Calculated properties

With HSE06+D3, we obtain for trigonal Hf2SnS4Se2 (space group #156) a calculated smallest direct gap of 2.142 eV and a hole mass (harmonic mean over directions) of 0.327 m_e. Calculations on tetragonal Cs2MgSnS4 (space group #121) with WC yield a calculated smallest direct gap of 2.222 eV. Calculations on monoclinic Al3GaO4 (space group #5) (+2% biaxial strain in the (001) plane, other dimensions held) with HSE06 yield a calculated smallest direct gap of 3.811 eV, a median energy of the optical transitions of 8.180 eV, an energy relative to the unstrained cell of 9.544 meV/atom and a mean in-plane stress, positive in tension of 5.961 GPa. With r2SCAN+D3(BJ), we obtain for monoclinic Lu2In2SeS5 (space group #8) a calculated smallest direct gap of 1.122 eV. With HSE06, we obtain for monoclinic HfSTe (space group #11) a calculated smallest direct gap of 0.711 eV. Calculations on rhombohedral SnSb6Te10 (space group #166) with HSE06+D3(BJ) yield a calculated smallest direct gap of 0.423 eV. Calculations on monoclinic AsCl5 (arsenic pentachloride) (space group #12) (at 2 GPa) with r2SCANh yield a calculated smallest direct gap of 2.291 eV. With HSE06, we obtain for tetragonal palladium sulfide (-1.2% uniaxial strain along [100]) a calculated smallest direct gap of 1.086 eV, an energy relative to the unstrained cell of 0.951 meV/atom and a uniaxial stress, positive in tension of -1.412 GPa. In experiments on PdS (P42/m), the band gap is 1.6 eV (approximate, n-type). With evGW0@r2SCAN, we obtain for monoclinic Ag2HgZrS2Te2 (space group #5) a calculated smallest direct gap of 1.419 eV. With GW (G₀W₀@PBEsol), we obtain for Ga2Al3PAs4 (space group Imm2) (on the lattice of In2Al3PAs4) a calculated smallest direct gap of 1.585 eV. With PBEsol, we obtain for monoclinic HfTi2O6 (space group #12) a calculated smallest direct gap of 3.102 eV. Calculations on monoclinic CdHg2S2Se (space group #5) with HSE06 yield a calculated smallest direct gap of 1.721 eV. Calculations on monoclinic SnGeS3 (space group #14) with HSE06 yield a calculated smallest direct gap of 2.436 eV. Experiment gives it a band gap of 2.23 eV. Calculations on orthorhombic GaB2N2Sb (space group #42) (on the lattice of GaB2N2As) with HSE06 yield a calculated smallest direct gap of 0.943 eV. With PBEsol, we obtain for orthorhombic Cu2GeSe3 (copper germanium selenide) (space group #36) (-0.5% biaxial strain in the (010) plane) (remark: doubtful: the gap is so narrow that the bands may be crossed or inverted) a calculated smallest direct gap of 0.063 eV. Experimentally, unstrained Cu2GeSe3 (Imm2) has a band gap of 0.78 eV. Calculations on MgAg2HfSe4 (space group I-4) with HSE12s yield a calculated smallest direct gap of 3.351 eV, a hole mass (harmonic mean over directions) of 1.154 m_e, a shear modulus (Hill average) of 11.67 GPa, a Young's modulus (Hill average) of 32.27 GPa, an elastic constant C11 of 56.70 GPa and an elastic constant C12 of 39.58 GPa.